DFT results

We ran GAM on Hf7Co6 (space group R-3m) and found that its formation energy is -0.1 eV/atom. When IrSr₂ (space group #12) is calculated with r2SCAN+D3(BJ)-ATM, the formation energy is -0.2 eV/atom. When C2N2Se3 (space group Pnma) is calculated with SevenNet-l3i5+D3(BJ) (machine-learned potential), the formation energy is 0.4 eV/atom. When Ga₃In₂As₅ (space group #44) is calculated with revTPSS (remark: doubtful: it includes the strain energy of another functional's geometry), the formation energy is -0.2 eV/atom. We ran rSCAN on Al₄Pt₉Ir₃ (space group #38) (remark: doubtful: it includes the strain energy of another functional's geometry) and found that its formation energy is -0.6 eV/atom. When PbMgPF (space group P4/nmm) is calculated with r2SCAN+rVV10, the formation energy is -1.2 eV/atom. We ran PET-OMat-S (machine-learned potential) on Sc₃As₂S (space group #194) and found that its formation energy is -1.5 eV/atom. When Au₂CsP (space group #141) is calculated with PBEsol, the formation energy is -0.4 eV/atom. When Tl₃RbI₄ (space group #65) is calculated with WC, the formation energy is -0.9 eV/atom. When CsIBr (space group #8) is calculated with PBEsol, the formation energy is -1.3 eV/atom. When Sn₈Co₄Mg₄CaSr₂Ba (space group #139) is calculated with r2SCAN, the formation energy is -0.2 eV/atom. When AlSc₄N₅ (space group #87) is calculated with PBEsol, the formation energy is -1.9 eV/atom. We ran PET-OMAD-S (machine-learned potential) on InCuAu₂ (space group #119) and found that its formation energy is -0.1 eV/atom. We ran PBEsol on TaAlRu (space group Pmma) and found that its formation energy is -0.3 eV/atom. We ran HSE06 on Cr₂InGaO₈ (space group #164) (remark: doubtful: it includes the strain energy of another functional's geometry) and found that its formation energy is -1.4 eV/atom. We ran rMS-RPBEl on Ni₅CuSb₂ (space group #139) (remark: doubtful: it includes the strain energy of another functional's geometry) and found that its formation energy is -0.1 eV/atom. We ran LDA on ZnMg₃O₄ (space group #65) (remark: doubtful: it includes the strain energy of another functional's geometry) and found that its formation energy is -2.8 eV/atom. We ran MACE-MPA-0 (machine-learned potential) on Al₄In₃P₄Sb₃ (space group #160) and found that its formation energy is -0.2 eV/atom. When Pb₂Ag₂La (space group #139) is calculated with PBEsol+D3 (remark: doubtful: it includes the strain energy of another functional's geometry), the formation energy is -0.3 eV/atom. When InY₃Mg₂ (space group #65) is calculated with PBEsol, the formation energy is -0.3 eV/atom. When Sn₂CdLu (space group #129) is calculated with PBEsol, the formation energy is -0.4 eV/atom. When V₂TiWO₈ (space group #8) is calculated with PBEsol, the formation energy is -2.5 eV/atom. We ran LDA on Pd₆Mg₂B (space group #225) (remark: doubtful: it includes the strain energy of another functional's geometry) and found that its formation energy is -0.6 eV/atom. We ran PBEsol on SrLaAgZn (space group Cm) and found that its formation energy is -0.2 eV/atom. When Sb₄SeS₂ (space group #166) is calculated with rVV10, the formation energy is -0.2 eV/atom. We ran HSE06 on BiScIn (space group #129) (remark: doubtful: it includes the strain energy of another functional's geometry) and found that its formation energy is -0.4 eV/atom. We ran MS-PBEl on PtSn₂Se₅S (space group #8) (remark: doubtful: it includes the strain energy of another functional's geometry) and found that its formation energy is -0.3 eV/atom. When Ga3NBi2 (space group P4/mmm) is calculated with PET-OMAD-S (machine-learned potential), the formation energy is 0.5 eV/atom. When In₆BAs₇ (space group #160) is calculated with PBEsol, the formation energy is 0.0 eV/atom. We ran optB88-vdW on Ta₃V₂Si₄ (space group #14) (remark: doubtful: it includes the strain energy of another functional's geometry) and found that its formation energy is -0.4 eV/atom. When CuLa₂Ba (space group #166) is calculated with vdW-DF-cx, the formation energy is 0.2 eV/atom. When B2 YMg is calculated with TPSS, the formation energy is -0.1 eV/atom. When YMg (Pm-3m) is measured, the formation enthalpy is -25.2 kJ/mol (powder).